Calculated properties

SevenNet-0 (machine-learned potential) run on YAsO2F2 [P-4m2] finished: V/N = 13.1 A^3/atom
PBEsol run on tetragonal Fe2CrCSn [P4/mmm], uniaxial [001] strain of +1.5% finished: V/N = 11.4 A^3/atom
r²SCAN run on wurtzite CdS [P63mc] finished: V/N = 25.4 A^3/atom [expt.: volume 25.12 Å³/atom (diffraction)]
PET-OMat-S (machine-learned potential) run on orthorhombic LaSc2In2N5 [Imm2] finished: V/N = 13.6 A^3/atom
LDA run on ScNi4Cu [F-43m] finished: V/N = 11.7 A^3/atom
HSE06 run on orthorhombic Pb7ZnTe8 [Pmmm] finished: V/N = 33.3 A^3/atom
r²SCAN run on KLiTe [P-6m2] finished: V/N = 31.9 A^3/atom [expt.: KLiTe (P4/nmm): volume 30.12 Å³/atom (diffraction)]
r²SCAN+D3(BJ) run on monoclinic N2S3O [Cc] finished: V/N = 18.3 A^3/atom
r²SCAN run on tetragonal Ba2ZnGa [P4/mmm] finished: V/N = 34.0 A^3/atom
r²SCAN run on rhombohedral Mg2Pb5Se2Te5 [R3m] finished: V/N = 39.8 A^3/atom
r²SCAN run on hexagonal Ti2Sn [P63/mmc], -3% equibiaxial strain in (0001) finished: V/N = 17.3 A^3/atom [expt.: unstrained Ti2Sn (P63/mmc): volume 17.81 Å³/atom (diffraction)]
HSE12s run on Ti3Pt3GeSi2 [Imm2] finished: V/N = 16.8 A^3/atom
PBEsol run on orthorhombic K3RbBr4 [Cmmm] finished: V/N = 36.4 A^3/atom
BLYP run on cubic Ba3InO [Pm-3m] finished: V/N = 35.8 A^3/atom
r²SCAN run on orthorhombic Cu2ZnZrS2Te2 [Fmm2], P = 4 GPa finished: V/N = 21.6 A^3/atom
PBEsol run on tetragonal LaIn2Al [P4/mmm] finished: V/N = 24.6 A^3/atom
vdW-DF-cx run on Cd3GeI8 [R-3m], +1% biaxial strain in the (0001) plane finished: V/N = 35.8 A^3/atom
PET-OMat-S (machine-learned potential) run on A15 Mo3Ge finished: V/N = 15.2 A^3/atom
BLYP+D3(BJ) run on tetragonal Na2CsNbO4 [I-42m], -3% equibiaxial strain in (001) finished: V/N = 17.1 A^3/atom
PET-OMat-S (machine-learned potential) run on orthorhombic cesium lead bromide [Cmcm] finished: V/N = 40.7 A^3/atom [expt.: CsPbBr3 (Pnma): volume 39.83 Å³/atom (diffraction)]
PBEsol+SOC run on cubic TiIrGe [F-43m] finished: V/N = 17.1 A^3/atom
r²SCAN+SOC run on orthorhombic V2TaNbC4 [Pmmm] finished: V/N = 10.2 A^3/atom
PBEsol run on rhombohedral Ba2CdCu [R3m] finished: V/N = 38.6 A^3/atom
HSE06 run on tetragonal Sr3CaS3O [P4/mmm] finished: V/N = 24.4 A^3/atom